Simulation summary

TaIr$_2$ (Cmmm), uniaxial [100] strain of -4.5%
functional: r2SCAN
lattice parameter a: 3.755 Å
lattice parameter b: 12.26 Å
lattice parameter c: 3.933 Å
calculated density: 20.74 g/cc
average nearest-neighbor distance ⟨d$_{NN}$⟩: 2.704 Å
minimum first-shell distance around Ir: 2.687 Å

AgCdHgS$_{4}$Si (I-4, #82)
functional: GAM
mean density of states in a window of roughly ±0.2 eV centred on E$_F$: 0.598 states/eV per atom

Ag$_9$Pd (P4/m)
functional: r2SCAN
E$_{form}$: 0.0 eV atom⁻¹

Hf$_6$IrCo (I4/mmm)
functional: MACE-MPA-0 (machine-learned potential)
bulk modulus: 129 GPa

Hf$_4$TiTa (Amm2)
functional: PBEsol+DMFT
largest local d moment surviving at long times in the paramagnet: 0.362 μB
maximum equal-time d-shell moment: 1.672 μB
quasiparticle mass enhancement: 1.076

Cd$_3$Hg$_3$Se$_5$Te (C2/m)
functional: MACE-MPA-0 (machine-learned potential)
VRH shear modulus G: 18.91 GPa
E$_{Hill}$: 49.11 GPa
ν (Hill average): 0.299
v$_L$ (polycrystal): 2.867 km s⁻¹
v$_t$ (polycrystal): 1.536 km s⁻¹
Debye temperature from elastic constants: 174.1 K

Hg$_2$PoTe (P4/mmm)
functional: PET-MAD-S 1.6 (machine-learned potential)
atomic volume: 29 Å³ per atom

WMn$_2$AlB$_4$ (Pmmm), at the lattice parameters of CrMn$_2$AlB$_4$
functional: r2SCAN
v$_L$ (polycrystal): 8.460 km s⁻¹
v$_t$ (polycrystal): 4.905 km s⁻¹
Debye temperature from elastic constants: 800.8 K

lithium iodide (P6$_3$/mmc)
functional: rev-vdW-DF2
atomic volume: 26 Å³ per atom
measured: LiI (Fm-3m): volume = 27.00 Å³/atom (diffraction)

VAu$_4$ (I4/m), ↑↑ spin arrangement
functional: r2SCAN
calculated band gap: 0.0 eV

ordered Rb$_{0.5}$K$_{0.5}$CO (Cmcm), uniaxial [010] strain of +3%
functional: LDA
electron effective mass: 0.64 m₀

thiocyanogen (P2$_1$2$_1$2$_1$)
functional: AK13
calculated band gap: 2.9 eV